| Crystal | Space group | System | Method | Remark | Result | measured |
|---|---|---|---|---|---|---|
| Sr2Fe2O5 | Fmmm | - | hybrid DFT (HSE06) | - | V/N 13.6 Å^3/atom | Sr2Fe2O5 (Ima2): volume 13.57 Å³/atom (diffraction) |
| Sr16Mn7GeMo8O48 | P-1 | - | r2SCAN+U | - | bulk modulus B_0 125 GPa | - |
| Mn2Al5 | P63/mmc | (0001) surface | DFT (r2SCAN) | on the first side of (0001), N next to Al, H to Mn | r2SCAN final-state (FS) energy of NH3 split into neighbouring adsorbates -1.35 eV | - |
| Mg2Te3O8 | C2/c | - | DFT (r2SCAN) | - | crystallographic density D_x 4.92 g cm⁻³; decomposition energy ΔE_d (compound minus competing phases) -28 meV atom⁻¹; E_coh 4.28 eV/atom | - |
| MoSi15(CN2)8N16 | P1 | - | DFT (r2SCAN) | - | V/N 13.2 Å^3/atom | - |
| Fe1 Ir3 (221) | Pm-3m, No. 221 | - | DFT (r2SCAN) | - | γ_surf 2.58 J m-2 | - |
| As3 Mn4 | C2/m, No. 12 | - | DFT (r2SCAN) | - | V/N 17.1 Å^3/atom | - |
| Fe3 Si2 Tm1 (101) | Pmmn, No. 59 | - | DFT (r2SCAN) | - | work function Φ 3.49 eV | - |
| Au1 Ru1 Te4 (11-1) | P2/m, No. 10 | - | DFT (r2SCAN) | - | γ_surf 0.45 J m-2 | - |
| β-Sr2SiO4 | P21/c | - | PBEsol ΔSCF, scaled to measurement | - | estimated lowest 4f→5d absorption energy of Ce³⁺ 3.55 eV | - |
| Zn2Ga2O5 | R3m | - | DFT (r2SCAN) | - | static dielectric constant κ 12.4 | - |
| ferroelectric LiTaO3 | R3c, No. 161 | rhodium substituting for tantalum (Rh(Ta)) | r2SCAN, against HSE06's band edges | - | E_C − E_D 3.57 eV; acceptor transition level relative to the valence band maximum 2.15 eV; ionisation energy of the defect's deepest level with respect to the closer band edge 2.58 eV | - |
| Ba1 Mg1 O2 | P3121, No. 152 | - | DFT (r2SCAN) | - | crystallographic density D_x 4.74 g cm⁻³; decomposition energy ΔE_d (compound minus competing phases) 55 meV atom⁻¹; E_coh 5.17 eV/atom | - |
| HgGa4As4S | R3m | (11-23) surface | r2SCAN+rVV10 | - | γ_surf 0.82 J m-2 | - |
| Al1 Se3 Y1 | Pm, No. 6 | - | DFT (r2SCAN) | - | bulk modulus B_0 31 GPa | - |
| K1 Ni1 O4 Sb1 | Cm, No. 8 | - | r2SCAN+U | - | formation energy per atom -1.65 eV/atom | - |
| Lu7 O32 Tl1 Y8 | Cm, No. 8 | - | DFT (r2SCAN) | - | V/N 12.6 Å^3/atom | - |
| Ru3 Si1 V2 | Cmmm, No. 65 | - | DFT (r2SCAN) | - | maximum local magnetic moment 1.08 μ_B; net magnetization 0.25 T; abs(P(E_F)) 59 %; energy by which FM order is favored over the best competing order 11 meV per magnetic atom | - |
| LaFe12O19 | P63/mmc | - | r2SCAN+U | - | crystallographic density D_x 5.35 g cm⁻³; decomposition energy ΔE_d (compound minus competing phases) 24 meV atom⁻¹ | - |
| B1 CaS | - | - | r2SCAN+rVV10 | - | crystallographic density D_x 2.62 g cm⁻³; decomposition energy ΔE_d (compound minus competing phases) -400 meV atom⁻¹; E_coh 5.13 eV/atom | density 2.6 g/cm³ (cubic), cohesive energy 224.1 kcal/mol (experimental atomization energy per formula unit) |
| As1 Bi3 Te6 | R3m, No. 160 | - | hybrid DFT (HSE06) | - | calculated direct band gap 0.68 eV; calculated band gap with SOC 0.06 eV | - |
| Co1 N3 Sr3 | P63/m, No. 176 | - | DFT (r2SCAN) | - | V/N 18.9 Å^3/atom | - |
| perovskite CaMoO3 | - | - | r2SCAN+U+rVV10 | - | V/N 11.9 Å^3/atom | volume 11.84 Å³/atom (diffraction) |
| Ga5 Ir2 (110) | C2/c, No. 15 | - | DFT (r2SCAN) | - | work function Φ 4.51 eV | - |
| Cu4Ge | I4/m | - | DFT (r2SCAN) | - | V/N 12.2 Å^3/atom | - |
| Ge1 In1 Se3 | P-31m, No. 162 | - | r2SCAN+rVV10 | - | V/N 25.7 Å^3/atom | - |
| Cd1 In1 Ir1 | Pmmm, No. 47 | neutral vacant indium site (Va(In)), In-rich chemical potentials | DFT (r2SCAN) | - | defect formation energy 2.19 eV | - |
| α′-Ag3In | Pm-3m | (111) surface, sites: 2 | the study of adsorption in the RPA (on RPBE's orbitals and r2SCAN's structures) | - | CO adsorption energy E_ads calculated within the random-phase approximation (RPA) 0.19 eV; ΔE_RPA(top − best non-top site) for CO -0.37 eV | - |
| Cd1 Zr1 | P4/mmm, No. 123 | - | DFT (r2SCAN) | the magnetic order is undecided | magnetization M 0.00 μB/atom | - |
| Ti1 Zn1 (111) | Fd-3m, No. 227 | - | DFT (r2SCAN) | - | work function Φ 4.20 eV | - |
| Gd1 H1 S2 | P21/c, No. 14 | - | r2SCAN+rVV10 | - | maximum local magnetic moment 6.98 μ_B; net magnetization 0.00 T; energy by which FM order is favored over the best competing order -2 meV per magnetic atom | - |
| Ba3Fe3SbSi2O14 | P321 | - | hybrid DFT (HSE06) | - | formation energy per atom -2.46 eV/atom | - |